First-principles data

crystal  symmetry  system  method  calculated band gap [eV]  experiment
Rh₂NbMg  Fm3̄m  in the unit cell of MgNbFe₂  HISS  0.00  -
Rh₅NiCe₂B₂  I4/mmm  -  r²SCAN  0.00  -
epsilon-InSe  P-6m2  +3.6% uniaxial strain along [11-20]  HSE06+D3  0.94  unstrained InSe (P-6m2): band gap = 1.31 eV (4 K, near-band-edge photoluminescence peak)
Ni₇FeB₄  Cmm2  -  HSE  0.00  -
TiTaSi₂  R3̄m  in the unit cell of TaMoSi₂  r²SCAN  0.00  -
Hf₂TeSH₂Br₂  Pm  -  MGGAC  2.07  -
HfSc2Zn3  P4/mmm  -  HSE  0.00  -
α-CF4  C2/c  at 2 GPa  rev-vdW-DF2  9.57  -
Ga₃CuZr₂  R3̄m  -  mBEEF  0.00  -
GaCdZnLiSe₄  I4̄  +1.5% (110) biaxial strain  HSE  2.40  -
InB4N2As3  R3m  -  optB88-vdW  0.00  -
CdGdAsO  P4/nmm  in the unit cell of GdZnAsO  LDA+U+SOC  0.84  -
PbSnBeMgP₄  I4̄  -  SG4  0.52  -
AlGa₃PAs₃  P3m1  -1% (101̄0) biaxial strain  GW (G0W0 from PBEsol)  1.51  -
AgPd  Fd3̄m  -  HSE  0.00  -
A15 V3Ir  Pm-3n  +4.5% shear strain between [110] and [001]  HSE  0.00  unstrained V3Ir (A15, Pm-3n): band gap = 0 eV (a metal, no gap)
BaPdO3  P63mc  on the lattice of CaPdO3  r2SCANh  2.81  -
TaMnNi₂O₆  R3  -  r2SCAN+rVV10  0.00  -
Zn₃BeTe₄  I4̄2m  -  HSE  2.66  -
Ir₂ZrSi  Cmcm  -2.25% (010) biaxial strain  vdW-DF-cx  0.00  -
GaIn₅P₃Sb₃  Pmm2  in the unit cell of In₅GaAs₃Sb₃  r²SCAN  0.00  -
TaNi₂ScO₆  R3  -  HSE  4.72  -
C₄H₆N₆S₃  C2/c  -  PBE0  3.49  -
InHgPdPt  Pmmm  -  PBEsol+DMFT  0.00  -